DFT results

B11 AgZr (P4/nmm) | EAM (force field) (remark: doubtful: it relaxed to a cell whose proportions differ from the given one's by over 8%) | volume per atom: 20 A^3/atom; vs experiment: volume = 19.85 Å³/atom (diffraction)